PET-OMat-S (machine-learned potential) predicts that In₂Al₃P₅ [Imm2, no. 44] has an arithmetic mean of the Voigt and Reuss shear moduli of 40.02 GPa and an aggregate Young's modulus Y (VRH) of 101.5 GPa.

SevenNet-0 (machine-learned potential) predicts that the neutral Ni vacancy in Cu3Au-type MnNi₃ (32-atom cell, Mn-rich growth conditions) has a formation energy of 0.98 eV.

PBEsol predicts that Hf₂TaNb₂CN₄ [Cm, no. 8] has a ΔHf of -1.39 eV/atom.

PBEsol gives the (001) facet of MgCuAl₂ [Cmcm, no. 63] (10.6 Å thick) a γ_surf of 1.58 J/m2.

LDA gives a neutral native Sn interstitial in TiSnSe₄ [P3m1, no. 156] (calculated in a cell of 24 atoms) a calculated HOMO-LUMO gap of 0.000 eV.

PBEsol predicts that Pd-site Ni in Pt₃Pd₂ [C2/m, no. 12] (1/12 substitution) (remark: doubtful) has a density of states N(E) averaged over approximately EF ± 0.4 eV of 1.523 states/eV per atom.

PBE+D4 predicts that Al₂AsSb [Cm, no. 8] has a cell volume per atom of 26.0 Å3/atom.

r2SCAN predicts that a neutral O vacancy (3-fold site) in InGaAl2O6 [R3] (40-atom cell) has a calculated maximum bandgap in the neighbourhood of the Fermi energy of 2.969 eV and a calculated HOMO-LUMO gap of 2.969 eV.

rVV10 gives a 2D sheet of boron nitride [P-6m2, no. 187] (thickness of 2 layers) a cleavage energy of 0.47 J/m2.

SevenNet-0 (machine-learned potential) gives a neutral native Ti interstitial in 1T-titanium disulfide (27-atom cell, Ti-rich growth conditions) (remark: doubtful: it includes the strain energy of another functional's geometry) a formation energy of -3.06 eV.

PBE predicts that CsInTe₃ [P2₁/c, no. 14] (remark: doubtful: it includes the strain energy of another functional's geometry) has a ΔHf of -0.56 eV/atom.

PET-OMAD-S (machine-learned potential) predicts that YSc₂AlGa₂N₆ [Pmm2, no. 25] has a ΔHf of -1.17 eV/atom.

PBE predicts that the (10-10) facet of LaPd₂Zn [P6₃/mmc, no. 194] (7.6 Å thick) has a WF of 3.14 eV.

BLYP gives the (11-20) facet of Cd₂HgS₂Se [P3m1, no. 156] (6.4 Å thick) an electron affinity (EA) of 3.80 eV.

LDA gives the (11-20) facet of Al₂CS [R3m, no. 160] (5.2 Å thick) (remark: doubtful: it includes the strain energy of another functional's geometry) a γ_surf of 1.55 J/m2.

r2SCAN+D3(BJ) gives Sc₄O₃Se₂S [C2, no. 5] a ΔHf of -2.69 eV/atom.

When ZrC (Fm-3m) is measured, the volume is 12.98 Å³/atom (298 K, diffraction). PET-OMat-S (machine-learned potential) gives zirconium carbide [I4/mmm, no. 139] a cell volume per atom of 13.1 Å3/atom.

PBEsol gives Ce₂YO₃ [P-3m1, no. 164] (remark: doubtful) a density of states N(E) averaged over approximately EF ± 0.4 eV of 1.283 states/eV per atom.

GFN1-xTB (tight binding) gives Si₃Ge [P-4m2, no. 115] a K0 of 81 GPa.

As measured, bulk Si3N4 (amorphous) has a band gap of 5.0 eV (approximate value). HSE06@PBE predicts that the (0001) facet of β-silicon nitride (7.3 Å thick) has a calculated band gap of 3.30 eV.

PET-OMat-S (machine-learned potential) predicts that a neutral Na vacancy (site 1 of 2) in NaO [P-62m] (36-atom cell, Na-rich) has a formation energy of 2.29 eV.

PBE+D3(BJ) gives Nb-site Ta (site 1 of 2) in Nb₂WMoS₈ [P3m1, no. 156] (doped with 12.5% tantalum) a density of states N(E) averaged over approximately EF ± 0.4 eV of 0.347 states/eV per atom.

PBEsol predicts that Al-site Si (4-fold site) in Al₂NP [R3m, no. 160] (1/26 substitution) (remark: doubtful: it includes the strain energy of another functional's geometry) has a ΔE_sub of -0.04 eV.

In experiments on Li3Bi (BiF3 type (D0_3), Fm-3m), the formation enthalpy is -224 kJ/mol (298 K). PBE+D3(BJ) gives lithium bismuthide [P6₃/mmc, no. 194] (remark: doubtful: it includes the strain energy of another functional's geometry) a ΔHf of -0.54 eV/atom.

MACE-MPA-0+D3(BJ) (machine-learned potential) predicts that a neutral O vacancy (site 8 of 8) in Mg2CdZnO4 [P1] (32-atom cell, from the pure elements) has a formation energy of 5.32 eV.

r2SCAN+D3(BJ) predicts that rhombohedral antimony(III) telluride has a conduction-band effective mass of 0.11 m0.

PBEsol gives GaAlAsSb [R3m, no. 160] a conduction-band effective mass of 0.08 m0.

LDA (VWN) gives a 2D sheet of HfVS₄ [P2/m, no. 10] (thickness of 2 layers) a net magnetization of 0.15 Bohr magnetons per atom.

LDA gives the (100) facet of SnHfO₄ [Cmmm, no. 65] (13.5 Å thick) an E_vac − E_VBM of 7.80 eV.

rev-vdW-DF2 gives Se-site As in MoSeTe [P-6m2, no. 187] (doped with 12.5% arsenic and biaxially strained by -0.75% in the (0001) plane) a lattice parameter a of 3.358 Å, a lattice constant c of 13.42 Å, a ⟨d⟩ from the doped site to its 3 NNs of 2.546 Å and a volume change per atom of -1.743 %.

PBEsol predicts that a neutral Sb vacancy in In2AlAs2Sb [P3m1] (24-atom cell) (remark: doubtful: the moment doesn't fit the electron count, so bands are partly filled on this k-mesh) has a calculated HOMO-LUMO gap of 0.000 eV.

PBEsol gives the (001) surface of β-FeP4 [C2/c] (13.7 Å film) (remark: doubtful) an average nearest-neighbor distance ⟨dNN⟩ of 2.182 Å, a slab thickness d between the centres of the outermost atoms of 11.91 Å and a minimum atomic pair distance r_min of 2.101 Å.